compound  symmetry  case  functional  remark  result  lab value
AlGaBi2O6  P-6m2  -  DFT-PBEsol  -  direction-averaged hole mass mh (harmonic mean) 1.234 m_0  -
Sn3Ge4Si3  Cm  -1% biaxial strain in the (001) plane  MACE-MPA-0 (machine-learned potential)  -  E(ε) − E(0) 1.370 meV/atom; average in-plane stress (tensile positive) -0.867 GPa  -
Al2Ni  P2_1/m  +1.12% shear strain between [100] and [010]  DFT-r2SCAN  -  average DOS within approximately ±0.2 eV of the Fermi level 0.435 states/eV per atom  -
ZrSr2GeO6  Fm-3m  -  DFT (LDA)  doubtful: it includes the strain energy of another functional's geometry  E_f -3.26 eV per atom  -
EuTiO3  Pm-3m  +2.4% biaxial strain in the (110) plane  DFT-PBEsol  -  total magnetic moment per atom 1.37 μB per atom  unstrained EuTiO3 (I4/mcm): saturation moment per atom 1.386 μB (powder, in a saturating field, 1.3 K, saturation magnetisation above 1.4 T)
AlB5N6  Pm  -  HSEsol  -  computed energy band gap 3.42 eV  -
PtZrSi2  Pmn2_1  -3% biaxial strain in the (001) plane  DFT-PBEsol  -  computed energy band gap 0.00 eV  -
Ge2SiN4  P2_1/m  -  DFT (LDA)  -  cell volume per atom 11.3 Å^3/atom  -
rock-salt GaN  -  +1.6% uniaxial strain along [111]  HSE06@PBE  -  computed energy band gap 1.28 eV  unstrained GaN (hexagonal, P63mc): band gap 3.4 eV
Zr2PbSnO6  Pmm2  +1.5% uniaxial strain along [010], other dimensions held  DFT-PBE  -  me* 0.38 m_0  -
Rh3GdB  Pm-3m  -  DFT-PBE  -  average DOS within approximately ±0.2 eV of the Fermi level 0.684 states/eV per atom; degree of spin polarisation around EF 0.91 %; highest spin moment of any atom 7.043 μB  -
Pd3Co5Si2Ge2  Pmm2  at 4.5 GPa  DFT-r2SCAN  -  average DOS within approximately ±0.4 eV of the Fermi level 0.589 states/eV per atom; degree of spin polarisation around EF -11.57 %; highest spin moment of any atom 1.359 μB  -
Al4Ru8Nb3Ti  R-3m  +2.4% biaxial strain in the (0001) plane, other dimensions held  DFT-PBEsol  -  average DOS within approximately ±0.4 eV of the Fermi level 0.282 states/eV per atom; E(ε) − E(0) 25.88 meV/atom; average in-plane stress (tensile positive) 11.97 GPa  -
PbSnO2  -  sheet, +0.5% uniaxial strain in its plane, at right angles to a shortest lattice vector  DFT-PBE  -  computed direct band gap 2.548 eV  -
LiBPbO4  I-4  -  mBJ  -  me* 0.86 m_0  -
V2CuSe4  Fd-3m  -  DFT (LDA)  not the ground state  cell volume per atom 18.6 Å^3/atom  -
Cs2AgAlCl6  Fm-3m  -  DFT-PBEsol  -  min. optical phonon freq. at Γ (imag. as negative) 54.04 cm-1  -
W4SeTe7  P3m1  -1% uniaxial strain along [1-100]  rev-vdW-DF2  doubtful  me* 0.46 m_0  -
Si2CGe  Cm  -3.6% biaxial strain in the (010) plane  DFT-PBE  doubtful  E(ε) − E(0) 35.88 meV/atom  -
NbTa2VC4  Pmm2  -0.75% uniaxial strain along [100]  DFT (LDA)  doubtful: the average over energy may be far from the value at the Fermi level itself, and can even change the other way  average DOS within approximately ±0.2 eV of the Fermi level 0.395 states/eV per atom  -
GaBiSe2Te  -  sheet  DFT-HSE06  -  computed energy band gap 0.00 eV  -
RuNdO3  Pm-3m  -  SevenNet-0 (machine-learned potential)  -  min. optical phonon freq. at Γ (imag. as negative) -256.5 cm-1  -
Zn2CdMgO4  Amm2  +1.6% uniaxial strain along [010]  PET-OMat-S (machine-learned potential)  -  min. optical phonon freq. at Γ (imag. as negative) 55.27 cm-1  -
AuIrLi  Imma  -1.2% uniaxial strain along [100]  BLYP  -  average DOS within approximately ±0.2 eV of the Fermi level 0.375 states/eV per atom  -